Computed values

r2SCAN run on HfTiPd2W2 (space group Imm2), +2.25% strain applied along the [010] axis (remark: without LO-TO splitting) finished: highest zone-center phonon = 278 cm-1
MACE-MPA-0 (machine-learned potential) run on Ca2AuAl7 (space group P-4m2) finished: volume = 21 Å³/atom
rVV10 run on Sn3S3Se2Te (space group P3m1) finished: lowest optical phonon at the zone centre (negative if imaginary) = 18.14 cm⁻¹
MACE-MPA-0 (machine-learned potential) run on TiAs (titanium monoarsenide) (space group P-6m2), (0001) biaxial strain, ε∥ = -3%, ε⊥ = 0 finished: energy relative to the unstrained cell = 19.56 meV/atom, mean in-plane stress, positive in tension = -6.920 GPa
PET-OMat-S (machine-learned potential) run on TiMo5Pt2 (space group P-4m2) finished: elastic constant C44 = 50.71 GPa, Poisson's ratio (Hill average) = 0.360, longitudinal speed of sound in a polycrystal = 5.203 km/s, transverse speed of sound in a polycrystal = 2.431 km/s, elastic Debye temperature = 325.5 K
PET-MAD-S 1.6 (machine-learned potential) run on Hg3PClI2 (space group Pm) finished: shear modulus (Hill average) = 8.50 GPa, Young's modulus (Hill average) = 22.08 GPa, Poisson's ratio (Hill average) = 0.298, longitudinal speed of sound in a polycrystal = 2.088 km/s, transverse speed of sound in a polycrystal = 1.120 km/s, elastic Debye temperature = 117.0 K
mTASK run on LiLuOS (space group P4/nmm) finished: calculated band gap = 5.0 eV
optB88-vdW run on Zr2AlC (space group R3m), with the lattice vectors of Ti2AlC finished: calculated band gap = 0.0 eV
r2SCAN run on KCdSbBrCl5 (space group P1) finished: calculated band gap = 3.6 eV
PBEsol run on Ir2PtNi (space group I-4m2), +1.5% biaxial strain in the (001) plane finished: density of states within about 0.2 eV of the Fermi level = 1.195 states/eV per atom, mean Fermi velocity = 3.338 10⁵ m/s, energy relative to the unstrained cell = 9.159 meV/atom, mean in-plane stress, positive in tension = 6.937 GPa
GAM run on LiSnBr3 (space group P2_1/m) (remark: doubtful: it includes the strain energy of another functional's geometry) finished: formation energy = -1.1 eV/atom
HISS run on In3GaP4 (space group P-4m2), on the lattice of In3GaAs4 finished: calculated band gap = 1.2 eV [observed: In0.75Ga0.25P (P63mc): band gap 1.6 eV (nanostructure, 10 K, photoluminescence assigned to band-to-band emission)]
PBEsol0 run on Cs2RbAgF4 (space group Immm) finished: calculated band gap = 4.7 eV
vdW-DF3-opt2 run on Ga3SeS (space group P2/m) finished: volume = 20 Å³/atom
r2SCAN+D3(BJ)-ATM run on MgZnGeSe4 (space group I-4) (remark: doubtful) finished: electron effective mass = 0.79 m_e
PBEsol run on MoP (molybdenum monophosphide) (space group P-6m2), sheared by +0.75% between the [11-20] and [1-100] axes finished: electron-phonon coupling constant λ = 0.268, electrons' mean free path at 300 K = 11.21 nm
HSE06+BSE run on BaSiF6 (barium fluosilicate) (space group Fm-3m), (001) biaxial strain, ε∥ = +4.5%, ε⊥ = 0 finished: binding energy of the lowest direct exciton = 2.172 eV, energy of the lowest bright exciton = 7.070 eV, refractive index at 589 nm with excitons = 1.364
HSE06 run on HfNb2Mo (space group P4/mmm) finished: lowest optical phonon at the zone centre (negative if imaginary) = 103.4 cm⁻¹
PBEsol run on FrNiH (space group Cmcm) finished: volume = 23 Å³/atom
r2SCAN run on PtPdSn4 (space group P4/mmm) finished: lowest optical phonon at the zone centre (negative if imaginary) = 66.68 cm⁻¹
HSEsol run on Al4NAs3 (space group Amm2), +3% biaxial strain in the (010) plane finished: energy relative to the unstrained cell = 17.82 meV/atom, mean in-plane stress, positive in tension = 4.898 GPa
MS2 run on La2PtRhP2 (space group P-6m2) finished: density of states within about 0.2 eV of the Fermi level = 0.305 states/eV per atom
HSE06 run on IrCuAl6 (space group P4/mmm) finished: density of states within about 0.2 eV of the Fermi level = 0.277 states/eV per atom
r2SCAN run on Cu2Ag (space group P4/nmm), with the lattice vectors of Cu2Sn finished: mean distance to the nearest neighbour = 2.549 Å, mean distance from the Ag site to its 9 nearest neighbours = 2.769 Å
PBEsol run on Cd2HgZnTe2SeS (space group Pmm2) finished: shear modulus (Hill average) = 16.56 GPa, Young's modulus (Hill average) = 44.69 GPa, highest zone-centre vibration of the computed cell = 255.1 cm⁻¹, energy of mixing from Cd2HgZnSe3S and Cd2HgZnTe3S in the Pmm2 structure = 14.18 meV/atom, Poisson's ratio (Hill average) = 0.349, longitudinal speed of sound in a polycrystal = 3.390 km/s
HSE06 run on LaHg3Al (space group I4mm) finished: elastic constant C33 = 106.7 GPa, elastic constant C44 = 36.69 GPa, Poisson's ratio (Hill average) = 0.293, longitudinal speed of sound in a polycrystal = 3.288 km/s, transverse speed of sound in a polycrystal = 1.779 km/s, elastic Debye temperature = 204.4 K
PET-MAD-S 1.6 (machine-learned potential) run on CaPd2Au4 (space group I4/mmm) finished: elastic constant C44 = 21.99 GPa, Poisson's ratio (Hill average) = 0.377, longitudinal speed of sound in a polycrystal = 3.374 km/s, transverse speed of sound in a polycrystal = 1.500 km/s, elastic Debye temperature = 189.8 K
PBEsol run on Ir2Au (space group Fd-3m) finished: magnetic moment = 0.1 μB/atom
HSE06 run on Y2AgSn (space group P4/mmm) finished: calculated band gap = 0.0 eV
HSEsol+SOC run on NbMo2VSi4 (space group Pmm2) finished: calculated band gap = 0.0 eV
HSE06 run on Rh2In3 (space group P-3m1), at 16 GPa finished: lowest optical phonon at the zone centre (negative if imaginary) = 123.6 cm⁻¹
PBEsol run on CaIn2P2 (space group R-3m), with the lattice vectors of SrIn2P2 finished: calculated smallest direct gap = 0.227 eV